Within PET-OMAD-S (machine-learned potential), C1 N2 Ti2 V1 in P3m1 is found to have a volume of 9.1 Å³ per atom.

Within MACE-MPA-0 (machine-learned potential), CoTe2 in Pa-3 (remark: doubtful: it includes the strain energy of another functional's geometry) is found to have an energy of formation of -0.21 eV per atom. Experimentally, CoTe2 (Pnnm) has a formation enthalpy of -19.5 kcal/mol (measured at 603-723 K, corrected to 298 K with estimated heat capacity change, emf cell).

S1 Te3 Zn4 in P1 was studied in PW91, where its volume equals 27.6 Å³ per atom.

Al3As2Sb in P3m1 was studied in DFT-r2SCAN, where its volume equals 25.0 Å³ per atom.

Within DFT-r2SCAN, La2Co3 in Cmce (+3% uniaxial strain along [100]) is found to have a density of states within about 0.2 eV of the Fermi level of 0.826 states/eV per atom, a spin polarisation near the Fermi level of -17.02 % and a largest spin moment on one atom of 1.665 μB. Experimentally, unstrained La2Co3 (Cmce) has an ordered moment of 0.35 μB (powder, for Co, neutron diffraction).

Ag2 Br1 F1 in P4/nmm was studied in PET-MAD-S 1.6 (machine-learned potential), where its energy of formation equals -0.83 eV per atom.

B12 Pb1 Sn1 in P4/mmm (P = 3 GPa) was studied in HSE06@PBE, where its calculated band gap equals 1.38 eV.

Ca1 Nb2 O6 Sr1 in I-42m was studied in SevenNet-0 (machine-learned potential) (remark: without LO-TO splitting), where its top optical phonon equals 694 cm⁻¹.

Within MACE-MPA-0 (machine-learned potential), Co2 Cu3 Ir2 Ni1 in P1 (+1.6% biaxial strain parallel to (001), zero out-of-plane strain) is found to have an energy relative to the unstrained cell of 8.666 meV/atom and a mean in-plane stress, positive in tension of 6.664 GPa.

Ge1 O2 in Ima2 was studied in GLLB-SC, where its mean electron mass equals 0.58 electron masses.

Cu1 Ni1 S2 Se2 in P2/m was studied in RPBE, where its density of states within about 0.2 eV of the Fermi level equals 0.551 states/eV per atom.

Mg2 O3 Zn1 in P-3m1 (-0.8% [1-100] uniaxial strain) was studied in rigid-ion Morse (force field), where its volume equals 9.3 Å³ per atom.

Fe1 O4 Ta1 in P2/c was studied in DFT-PBEsol, where its net moment equals 0.83 μB per atom.

Within PET-MAD-S 1.6 (machine-learned potential), Ge1 Se1 Sn1 Te1 in P4/mmm is found to have a lowest optical phonon at the zone centre (negative if imaginary) of -121.2 cm⁻¹.

Within DFT-PBE, Ga1 Ir3 in P63/mmc is found to have a volume of 14.6 Å³ per atom.

Within DFT (LDA), As1 Ba1 Co2 O8 P1 in R3 ((0001) biaxial strain, ε = -3%) is found to have a net moment of 0.46 μB per atom.